According to optB86b-vdW, a nanosheet of TaS2 (tantalum disulfide) (2L, θ = 0°, S-over-hollow registry) has an electronic density of states near the Fermi level (within about 0.2 eV) of 0.743 states/eV per atom. At the PBE+D3(BJ) level, a nanosheet of SnS2 (tin disulfide) (parallel-stacked bilayer, S on top of Sn) shows a VBM depth below vacuum of 6.72 eV. According to GGA-PBEsol, CaCl2 (calcium chloride) in No. 225 has an atomic volume of 24.3 A^3/atom. Experimentally, CaCl2 (Pnnm) has a volume of 28.09 Å³/atom (diffraction). At the GLLB-SC level, a sheet of InGaSSe (two layers, turned 180°, Se over Ga) shows a computed Eg^dir of 2.153 eV. According to PBE+D3(BJ), a sheet of ScBiSe2Te (two layers, parallel, Te over Se) (remark: doubtful) has a VBM depth below vacuum of 3.97 eV. According to GGA-PBEsol, SnNiCuAg in No. 6 (periodic 4/4 multilayer) has a heat of formation of 0.00 eV/atom. At the r²SCAN level, Al2Ga2PAs2Sb in Amm2 (1 + 1 superlattice) shows a hole effective mass mh* harmonically averaged over directions of 0.195 m_0. At the PBE+D3 level, CdMg2As2 in No. 115 shows a computed bandgap of 0.00 eV. According to GGA-PBE, CuPt-type GaSb0.5As0.5 has an electronic density of states near the Fermi level (within about 0.4 eV) of 0.060 states/eV per atom. According to r²SCAN+D4, a nanosheet of ordered InSe0.5S0.5 (remark: doubtful) has a VBM depth below vacuum of 6.57 eV. At the rev-vdW-DF2 level, PtSnSe2S2 in No. 11 (periodic 2/2 multilayer) shows an average distance from Se to its 3 nearest neighbors of 2.617 Å and an average distance from S to its 3 nearest neighbors of 2.519 Å. At the GGA-PBE level, Zn2MgCdSe2S2 in No. 111 (periodic 2/2 multilayer) shows a hole effective mass mh* harmonically averaged over directions of 0.374 m_0. At the rSCAN level, CuNi2Co in No. 156 shows a net magnetic moment μ of 0.76 μB per atom. According to GGA-PBE, CoFeMn in No. 107 (remark: doubtful: the cells may be in different spin or electronic states, so their differences needn't come from the stated change) has a net magnetic moment μ of 0.52 μB per atom. At the GGA-PBE level, NiYC2 in No. 38 shows an atomic volume of 12.2 A^3/atom. According to GGA-PBEsol, SnMnNP in No. 156 has an atomic volume of 16.0 A^3/atom. At the revPBE+D3(BJ) level, a nanosheet of Bi2SeTe2 (remark: doubtful) shows an E_vac − E_CBM of 4.44 eV. At the MS2 level, a sheet of MoTe2 (two layers, turned 180°, Te over Te) shows an E_vac − E_CBM of 3.88 eV. According to GGA-PBE, GaAlNP in No. 7 (periodic 2/2 multilayer) has an average nearest-neighbor distance for aluminum atoms of 1.961 Å and an average nearest-neighbor distance for gallium atoms of 2.062 Å. At the DFT-LDA level, Al2In2SbAsP2 in No. 25 (periodic 1/1 multilayer) shows a heat of formation of -0.30 eV/atom. According to PBE+D3(BJ), a nanosheet of Bi2Se2Te (parallel-stacked bilayer, Se on top of Bi) has an adhesion energy between the two layers of 0.342 J m⁻². According to GGA-PBEsol, Fe2Sb2PS in Pm has a computed bandgap of 0.00 eV. According to GGA-PBEsol, AlIn3As2P2 in No. 8 (periodic 4/4 multilayer) has a crystal density of 4.774 g/cc, a mean nearest-neighbour distance of 2.490 Å, a cell length a of 13.77 Å, a b of 4.158 Å, a unit-cell parameter c of 14.39 Å and a cell angle beta (conventional cell) of 100.0 deg. At the PET-MAD-S 1.6 (machine-learned potential) level, Al2GaInAsP2Sb in No. 6 (periodic 1/1 multilayer) shows a polycrystalline transverse sound velocity of 2.822 km/s and a Debye temperature (elastic) of 322.3 K.